Computed values

Within DFT (PBE), CrSb (P63/mmc) (on the lattice of TiSb) is found to have a frequency of the lowest Γ-point optical mode (negative values denote imaginary frequencies) of 112.2 cm-1.

Within DFT (r2SCAN), a two-dimensional (2D) nanosheet of HfS2Se2Ti (uniaxially strained by +0.8% along a shortest lattice vector) is found to have an E_strained − E_unstrained of 0.481 meV per atom and an in-plane uniaxial stress (+ tensile, − compressive) of 0.599 N/m.

Within rev-vdW-DF2, S2SnZn (P-6m2, no. 187) is found to have a mean atomic volume of 27.9 Å³/atom.

Within SevenNet-0 (machine-learned potential), PW (P-6m2, no. 187) (remark: without LO-TO splitting) is found to have a highest optical phonon frequency at Γ of 241 cm-1.

NNb (Fm-3m, no. 225) was studied in DFT (r2SCAN), where its mean atomic volume equals 10.7 Å³/atom. When it is measured, the volume is 10.50 Å³/atom (diffraction).

FeGeNb4Si2 (I4/mcm, no. 140) was studied in DFT (PBE), where its net magnetic moment μ equals 0.28 μB/atom.

Within DFT (r2SCAN), ordered GaAs0.75Sb0.25 (R3m, no. 160) is found to have an enthalpy of formation of -0.37 eV atom⁻¹.

Within PET-OMat-S (machine-learned potential), Co2Ge6Pt (Immm, no. 71) is found to have a Voigt–Reuss–Hill shear modulus of 27.99 GPa and an aggregate Young's modulus Y (VRH) of 77.84 GPa.